DFT results

With r²SCAN+U, we obtain for CaMnTi8(PO4)12 (space group R-3) a density of 2.99 g/cm³ and an energy above competing phases of 0 meV/atom.
With a photovoltaic cell's simulation (drift-diffusion, with G0W0's gap and AMSET on r²SCAN's bands), we obtain for orthorhombic Bi2CdO5 (space group Pbca) (light: 638, lifetime: 1, gap: G0W0, bands: semilocal) a cell efficiency under the laser at 638 nm of 17.6 %, an open-circuit voltage under the laser at 638 nm of 1.12 V, a short-circuit current per watt under the laser at 638 nm of 270 mA/W and a fill factor under the laser at 638 nm of 58 %.
Calculations on the (10-12) hexagonal DyGaZn surface (space group P63/mmc) with r2SCAN meta-GGA yield a surface energy of 1.15 J/m².
Calculations on TaNbO4 (space group C2/m) with the RPA on a reaction (on r²SCAN's orbitals, with some energies from r²SCAN) (remark: from its rivals) yield a mean voltage with Li down to 0.05 V by the RPA of 0.99 V.
Calculations on rhombohedral ordered MgSe0.5S0.5 (space group R-3m) with r2SCAN meta-GGA yield a shear modulus of 51 GPa and a Young's modulus of 124 GPa.
With HSE06 hybrid DFT, we obtain for monoclinic Cu(C4H4N2)(NO3)2·2H2O (space group C2/c) a calculated least direct gap of 4.10 eV.
Calculations on Fe5Pt3 (space group Cmmm) with r²SCAN+DMFT at 600 K with a fixed double counting, paramagnetic yield a paramagnet's gap by DMFT of 0.0 eV, a largest instantaneous local moment along one axis by DMFT of 2.66 μB and a paramagnet's largest lasting local moment along one axis by DMFT of 2.30 μB.
With r²SCAN+U, we obtain for trigonal Al2F9V (space group P-3m1) (remark: the magnetic order is undecided) a magnetic moment of 0.17 μB per atom.
Calculations on antiperovskite Rb3AuO (space group Pm-3m) with r2SCAN meta-GGA yield a formation energy of -0.75 eV per atom.
Calculations on tetragonal Br6Rb2Te (space group I4/m) with r2SCAN meta-GGA yield a volume of 35.8 Å³ per atom.
With HSE06 hybrid DFT, we obtain for LiGaGe-type LiSbZn a calculated least direct gap of 1.06 eV and a calculated band gap with spin-orbit coupling of 0.81 eV.
Calculations on orthorhombic AsRhTi (space group Pnma) with r2SCAN meta-GGA yield a shear modulus of 82 GPa and a Young's modulus of 216 GPa.
Calculations on Ag2CdSiTe4 (space group I-42m) with r²SCAN+rVV10 yield a formation energy of -0.18 eV per atom.
With r²SCAN+U+rVV10, we obtain for rhombohedral MoO6V3 (space group R3) a formation energy of -2.37 eV per atom.
Calculations on cubic GePb3Te4 (space group Pm-3m) with HSE06 hybrid DFT yield a calculated least direct gap of 0.59 eV.
With r2SCAN meta-GGA, we obtain for pyrite-type MnTe2 (space group Pa-3) a bulk modulus of 42 GPa. Experimentally, it has a bulk modulus of 34.6 GPa (high-pressure neutron powder diffraction).